Simulation summary

According to r²SCAN, Co3Pt2Cu [C2/m] (-2.25% biaxial strain in the (001) plane, other dimensions held) has a D(E) averaged from about 0.2 eV below to about 0.2 eV above EF of 0.627 states/eV per atom, a spin polarization near the Fermi level of -56.01 %, a maximum local spin moment of 1.989 μB, a strain energy Es of 22.35 meV atom⁻¹ and an average in-plane normal stress (+ tensile, − compressive) of -13.14 GPa.
At the revTPSS level, HfTiFe3As2 [R3m] shows a cell volume per atom of 13.4 Å³ per atom.
According to PBEsol, monoclinic CuGaSTe [Cc] has an electron effective mass m* of 0.08 m₀.
At the r²SCAN level, orthorhombic Ga4AlP2As3 [Imm2] (-2.4% isotropic strain within the (010) plane) shows an optical absorption threshold at 10 per micron of 2.655 eV, a reflectance (589 nm) of 31.95 %, a refractive index n (λ = 589 nm) of 3.599, a refractive index n (λ = 193 nm) of 1.564 and an absorption index k at 193 nm of 2.946.
At the r²SCAN level, RbMoO3Cl [P21/m] shows a ⟨dNN⟩ (Mo site, 2-fold coordination) of 1.683 Å.
At the PBEsol level, orthorhombic barium metasilicate (-3.6% biaxial strain in (100), no Poisson relaxation) shows an electron effective mass m* of 0.42 m₀.
According to r2SCAN+rVV10, monoclinic Sc2YAlN4 [Cm] (remark: doubtful: it includes the strain energy of another functional's geometry) has an E_form of -1.90 eV atom⁻¹.
According to PET-OMAD-S (machine-learned potential), rhombohedral PbZrN2 [R-3m] has a second-order elastic constant C44 of 60.99 GPa, a Poisson's ratio (Hill) of 0.271, a polycrystalline P-wave velocity of 5.281 km/s, an aggregate shear-wave velocity VS of 2.961 km/s and a Debye temperature ΘD from the average sound velocity of 402.2 K.
At the MACE-MPA-0+D3(BJ) (machine-learned potential) level, monoclinic Sn3ZrS3Se5 [Cm] shows a K0 of 29 GPa.
According to v2-sregTM, trigonal Pb2Si5C [P3m1] (with the lattice vectors of Sn2Si5C) has a D(E) averaged from about 0.2 eV below to about 0.2 eV above EF of 0.295 states/eV per atom.
According to optB88-vdW, trigonal BiFe2F9 [P321] (with the lattice vectors of BiCo2F9) has a magnetic moment per atom of 0.83 Bohr magnetons per atom.
At the PBEsol level, orthorhombic SrPd2AsP3 [Imm2] (-0.8% isotropic strain within the (010) plane) shows a calculated Eg of 0.00 eV.
According to r2SCAN+D3(BJ), monoclinic GaP5 [Cc] (under an applied pressure of 6 GPa) has a D(E) averaged from about 0.4 eV below to about 0.4 eV above EF of 0.220 states/eV per atom.
At the vdW-DF-cx+U+SOC level, Yb2H3Br [P-3m1] (remark: 4f levels left out) shows a hole effective mass mh* harmonically averaged over directions of 0.205 m₀.
According to r²SCAN, ScNiO3 [Pnma] (spins ferromagnetic) has a cell volume per atom of 9.6 Å³ per atom.
At the HSE06 level, coesite (silica) shows a lattice constant a of 7.192 Å, a cell length b of 12.43 Å, a length of lattice vector c of 7.178 Å, a D_calc of 2.870 g/cc, a mean distance to the closest neighbouring atom of 1.611 Å and a cell angle beta (conventional cell) of 119.9 deg. In the lab, SiO2 (C2/c) shows a = 7.136, b = 12.369, c = 7.174 Å (coesite (monoclinic), single crystal, single-crystal X-ray diffraction, on the paper's own axes) and a density of 2270 kg/m³ (α tridymite).
At the r2SCAN+rVV10 level, trigonal Pb2SeTe [P3m1] shows an E_form of -0.39 eV atom⁻¹.
At the r²SCAN level, cubic iron monoaluminide [Pm-3m] (remark: doubtful: the cell's symmetry or starting geometry may have kept it from a lower structure) shows a magnetic moment per atom of 1.01 Bohr magnetons per atom.
At the TPSSh level, triclinic MgGaAlSe2TeS [P1] shows a calculated min. direct gap of 2.741 eV.
According to optB88-vdW, triclinic C4H20Cl6Ir2O6 [P-1] (-3% strain applied along the [100] axis) has a calculated min. direct gap of 2.127 eV.
According to MACE-MPA-0 (machine-learned potential), tetragonal MnNi5Ga2 [I4/mmm] (remark: not the ground state) has a cell volume per atom of 11.9 Å³ per atom.
At the r²SCAN level, tetragonal AgCu2PbSe4 [I-42m] shows a cell volume per atom of 24.6 Å³ per atom.
At the HSE06 level, orthorhombic copper zinc silicon selenide (-1% isotropic strain within the (010) plane) shows a lattice constant a of 7.692 Å, a cell length b of 6.893 Å, a length of lattice vector c of 6.415 Å, a D_calc of 5.238 g/cc, a mean distance to the closest neighbouring atom of 2.335 Å and a min. Zn–1NN distance of 2.440 Å. Experimentally, Cu2ZnSiSe4 (Pmn21) has a = 7.83, b = 6.737, c = 6.449 Å (295 K, X-ray powder diffraction, on the paper's own axes). Experimentally, unstrained Cu2ZnSiSe4 (orthorhombic wurtz-stannite, Pmn21) has a density of 5.25 g/cm³ (calculated from X-ray cell).
At the PBEsol level, Ta8V3CrIr4 [Pm-3m] shows an E_form of -0.35 eV atom⁻¹.
At the HSE06 level, aluminum nitride (applied [11-20]–[1-100] shear of +1.12%) shows an electron effective mass m* of 0.30 m₀.
According to MACE-MPA-0 (machine-learned potential), rhombohedral W2MoCo [R-3m] has an E_form of 0.38 eV atom⁻¹.
At the PET-OMAD-S (machine-learned potential) level, hexagonal NbAu2 [P6/mmm] (+3% isotropic strain within the (0001) plane) shows a cell volume per atom of 17.6 Å³ per atom. Experiment gives unstrained NbAu2 (P6/mmm) a volume of 16.69 Å³/atom (diffraction).
According to GLLB-SC, chalcopyrite AgGaS2 [I-42d] has an electron effective mass m* of 0.18 m₀.
At the TM level, orthorhombic CsCrS2 [Immm] (in the ferromagnetic phase) shows a magnetic moment per atom of 0.25 Bohr magnetons per atom.
According to PET-OMat-S (machine-learned potential), CuCoCl3I [P1] has a cell volume per atom of 30.0 Å³ per atom.
According to r²SCAN, rock-salt zinc oxide (-1.5% strain applied along the [111] axis) has an electron effective mass m* of 0.22 m₀. As measured, unstrained ZnO (hexagonal (C6v), P63mc) has an electron mass of 0.28 m_e (single crystal).
At the vdW-DF2 level, tetragonal La2Co4InGa3 [P-4m2] shows a D(E) averaged from about 0.2 eV below to about 0.2 eV above EF of 0.671 states/eV per atom.